Simulation summary

rutile-type ZrO₂ [P4₂/mnm, #136]; r2SCAN+rVV10; volume 13 Å³ per atom [experimental value: ZrO2 (P21/c): volume = 11.74 Å³/atom (diffraction)]
Bi₃NaO₄I₂ [Cm, #8]; HSE06; calculated least direct gap 2.76 eV; density 7.43 g/cm³
AlSiCN [P3m1, #156]; r2SCAN+rVV10 (remark: without LO-TO splitting); highest zone-center phonon frequency 805 cm⁻¹
TlSCN [Pbcm, #57]; r2SCAN+rVV10; static dielectric constant 17
B1 CsF, gap: own, wavelength: 589, thickness: 500; r2SCAN; calculated height of the onset of absorption above the band gap 0.38 eV; calculated Kane energy of the transition across the least direct gap 0.00 eV; spread of the onset of absorption between polarisations 0.00 eV; absorption coefficient at 589 nm 0.00 per μm; limiting solar efficiency of a film 500 nm thick 0.0 %; refractive index at 589 nm 1.57 [experimental value: refractive index = 1.48 (at 390 nm)]
Ta₂BSe₂ [P3̄m1, #164]; r2SCAN+D4; exfoliation energy 18.6 meV/Å²
Tl₂NaF₃ [I4/mmm, #139]; r2SCAN; density 7.13 g/cm³; energy above competing phases 59 meV/atom; cohesive energy 3.49 eV/atom
BiPtSr [Pnma, #62]; isotropic Eliashberg theory in r2SCAN; superconducting temperature by isotropic Eliashberg theory in r2SCAN 0.4 K
CaY2H4O2 [Imm2]; r2SCAN, averaged at 300 K; mean hole mass 0.84 mₑ
BaSi [Cmcm, #63]; r2SCAN+rVV10; spin polarisation of the current, negative for the minority spin 0.0 %; root-mean-square Fermi velocity 3.83 10⁵ m/s; lowest plasma frequency of any direction 1.16 eV; resistivity times mean free path 69.9 10⁻¹⁶ Ω m²; resistivity times mean free path, along the best axis 39.1 10⁻¹⁶ Ω m²; resistivity times mean free path, along the worst axis 139.4 10⁻¹⁶ Ω m²
BiThO₆I [Pc, #7]; r2SCAN, of the electrons alone, at long wavelengths; birefringence 0.134; refractive index 2.206
SnMnCa [P4/nmm, #129]; r2SCAN+rVV10; net magnetic moment 0.0 μB per atom
BaSnP₂O₈ [C2/m, #12]; r2SCAN; highest vibration at Γ, without the longitudinal shift 1187 cm⁻¹; strongest Raman line between 120 and 400 cm⁻¹ 359 cm⁻¹; scattering efficiency of the strongest Raman line between 120 and 400 cm⁻¹ 91.4 10⁻⁹ per cm and steradian; scattering efficiency of all the Raman lines between 120 and 400 cm⁻¹, longitudinal ones aside 119.8 10⁻⁹ per cm and steradian; share of the strongest Raman line between 120 and 400 cm⁻¹ in the spectrum's area 43 %
TeO3 [R-3c]; r2SCAN; electronic permittivity 4.54; lowest optical vibration at Γ 227 cm⁻¹; highest vibration at Γ, with the longitudinal shift 873 cm⁻¹
LaAsTe [Pnma, #62]; r2SCAN; density 6.53 g/cm³; energy above competing phases -45 meV/atom; cohesive energy 4.53 eV/atom
CuSi₂P₃ [Cmc2₁, #36]; HSE06+D3; volume 17 Å³ per atom
BaGe5 [P6/mmm]; PBEsol; net magnetic moment 0.0 μB per atom
Ce₃GeO₈ [I4̄2m, #121]; DD-r2SCANH with spin-orbit coupling; excess of the least direct gap over the band gap by DD-r2SCANH 0.00 eV
melilite-type Be₂Y₂SiO₇; G0W0 with spin-orbit coupling; calculated band gap 8.0 eV
CdK₅As₂ [P3̄m1, #164]; r2SCAN+rVV10; share of sunlight that a flat surface absorbs 79 %; plasmonic quality −ε1/ε2 at 1550 nm 0.00; reflectance at 1550 nm 28 %; transmittance of daylight through a film 10 nm thick 60 %; contrast of the reflectance between polarisations at 1550 nm 3 points; ratio of the second-greatest to the greatest of the three principal plasma energies 1
Pt₃SrSi [P4mm, #99]; r2SCAN; net magnetic moment 0.0 μB per atom
Tl4(OH)Cl3 [R3]; vdW-DF-cx; density 6.63 g/cm³; energy above competing phases 27 meV/atom
TiGaAl [I41/amd]; r2SCAN; volume 15 Å³ per atom
D022 Ni₃Ta; r2SCAN; resistivity at 300 K 10 μΩ cm